Ag2CuSn intermetallic in No. 187 was studied in DFT (PBE), where its formation energy equals 0.18 eV atom⁻¹.
Within DFT (PBEsol), WZ GaAs (+0.75% equibiaxial strain in (0001)) is found to have an elastic strain energy of 1.279 meV/atom and an average of the two in-plane principal stresses (tension taken as positive) of 1.194 GPa.
ZrCrNi2B2 (zirconium chromium nickel boride) in No. 189 was studied in DFT (PBE), where its maximum spin magnetic moment on a single atom equals 1.210 μ_B.
Within vdW-DF, TaMo3S8 (tantalum molybdenum sulfide) in No. 44 (uniaxially strained by -0.5% along [001]) is found to have an elastic strain energy of 0.269 meV/atom and a σ (uniaxial, tension positive) of -0.840 GPa.
Within DFT (PBE), MgSnBi2 intermetallic in No. 160 is found to have an average volume per atom of 38.4 A^3/atom.
Mg3ZnO4 (magnesium zinc oxide) in No. 221 (sheared by +1.5% between the [001] and [110] axes) was studied in r2SCAN meta-GGA, where its electron band mass equals 0.30 mₑ.
Within LDA (VWN), HfTiSi2 (hafnium titanium silicide) in No. 26 is found to have a DOS near EF (about ±0.2 eV) of 0.280 states/eV per atom.
Na2NiF6 (sodium nickel fluoride) in No. 225 was studied in DFT (PBE), where its wavenumber of the lowest-lying optical phonon at the Brillouin zone centre (negative if imaginary) equals -100.8 cm⁻¹, its relative permittivity εr (electronic contribution, averaged over directions) equals 2.570, its zero-frequency electronic refractive index (directional average) equals 1.603 and its ne − no equals 0.000.
Within HSE06@PBE, cubic perovskite YAlO3 is found to have a theoretical bandgap energy of 4.71 eV.
Hf2Nb5N7 (hafnium niobium nitride) in No. 12 was studied in PET-OMAD-S (machine-learned potential), where its average volume per atom equals 10.8 A^3/atom.
ZrC (zirconium carbide) in No. 216 (in the unit cell of TiC) was studied in PET-MAD-S 1.6 (machine-learned potential), where its bulk modulus B equals 323 GPa. Measurements on unstrained ZrC (Fm-3m) find a bulk modulus of 206 GPa (298 K).
Within DFT (PBEsol), La2GaAl2As (lanthanum gallium aluminum arsenide) in No. 44 is found to have a theoretical bandgap energy of 0.00 eV.
ZnN4H8Br2 in No. 12 (+2% equibiaxial strain in (001)) was studied in r2SCAN meta-GGA, where its elastic strain energy equals 0.863 meV/atom and its average of the two in-plane principal stresses (tension taken as positive) equals 0.866 GPa.
Within DFT-LDA, 8H-SiC (uniaxially strained by +1.6% along [1-100]) is found to have a reciprocal of the direction-averaged inverse hole effective mass of 0.580 mₑ. In the lab, unstrained SiC (6H, P63mc) shows a hole mass of 1 m_e (single overall value).
Within DFT-LDA, Cu2InGaO4 in Imm2 (remark: doubtful) is found to have a reciprocal of the direction-averaged inverse hole effective mass of 2.949 mₑ.
Within DFT (PBEsol), ScAlO3 (scandium aluminum oxide) in No. 140 (at 8 GPa) is found to have an electron band mass of 1.12 mₑ.
Within DFT (PBE), Ir2ZnSi2 (iridium zinc silicide) in No. 164 (+0.5% equibiaxial strain in (0001)) is found to have an average volume per atom of 15.2 A^3/atom.
Within MACE-MPA-0 (machine-learned potential), InGa3O6 (indium gallium oxide) in No. 148 (R-3-ordered, unlike-pair fraction 50%) is found to have an average volume per atom of 10.8 A^3/atom.
Within PBE+U, GdMn6GaGe5 in P6mm is found to have a cell length a of 5.190 angstrom and a cell parameter along the c axis of 8.185 angstrom.
Within PBE+U, SrFeNbO5 (strontium iron niobium oxide) in No. 15 is found to have a cell length a of 7.100 angstrom, a b lattice parameter of 9.411 angstrom, a cell parameter along the c axis of 7.660 angstrom and an interaxial angle β in the conventional cell of 114.7 deg.
Nb3MnSe6 (niobium manganese selenide) in No. 182 was studied in PET-OMat-S (machine-learned potential), where its average volume per atom equals 20.9 A^3/atom.
Within DFT (PBEsol), SnSi5Ge6 in No. 5 is found to have a wavenumber of the lowest-lying optical phonon at the Brillouin zone centre (negative if imaginary) of 71.00 cm⁻¹.
Within SevenNet-0 (machine-learned potential), SiP2O7 in No. 176 (-1.5% equibiaxial strain in (0001)) is found to have a wavenumber of the lowest-lying optical phonon at the Brillouin zone centre (negative if imaginary) of 87.92 cm⁻¹.
Within MACE-MPA-0 (machine-learned potential), Fe in No. 225 (+3% equibiaxial strain in (110)) is found to have an elastic strain energy of 4.286 meV/atom and an average of the two in-plane principal stresses (tension taken as positive) of 0.992 GPa.
Within MACE-MPA-0 (machine-learned potential), Ba2SrPb3O9 (barium strontium lead oxide) in No. 6 is found to have a Voigt–Reuss–Hill shear modulus of 22.26 GPa, an E_VRH of 61.74 GPa, a νH of 0.387, a longitudinal sound velocity vl (polycrystalline) of 3.970 km s⁻¹, a transverse elastic wave velocity in the polycrystal of 1.705 km s⁻¹ and a θD from elastic constants of 226.2 K.
Within DFT (PBE), Li3LaPBi in P3m1 is found to have a formation energy of -0.85 eV atom⁻¹.
Within DFT (PBE), bcc Co is found to have a DOS near EF (about ±0.2 eV) of 1.426 states/eV per atom, a mean Fermi speed of 3.345 10⁵ m/s, a spin polarization ratio near the Fermi energy of -79.46 % and a maximum spin magnetic moment on a single atom of 1.774 μ_B. In the lab, Co (Im-3m) shows an ordered moment of 1.7 μB (film, for Co).
In5P2As2Sb in R3m was studied in MACE-MPA-0+D3(BJ) (machine-learned potential), where its average volume per atom equals 28.6 A^3/atom.
Within r2SCAN meta-GGA, PdIr3GeSi in Pmma (at 12 GPa) is found to have an average volume per atom of 13.7 A^3/atom.
Si3Ge3N8 in No. 146 (uniaxially strained by +4.5% along [0001]) was studied in r2SCAN meta-GGA, where its average volume per atom equals 10.7 A^3/atom.
Within MACE-MPA-0 (machine-learned potential), KGdCo2O6 (potassium gadolinium cobalt oxide) in No. 123 is found to have an average volume per atom of 11.1 A^3/atom.
Within r2SCAN+rVV10, Mg2Pd3O8 (magnesium palladium oxide) in No. 186 (sheared by +1.12% between the [1-100] and [0001] axes) (remark: doubtful: the k-points may have missed a band edge, or a crossing of bands) is found to have a reciprocal of the direction-averaged inverse hole effective mass of 4.055 mₑ.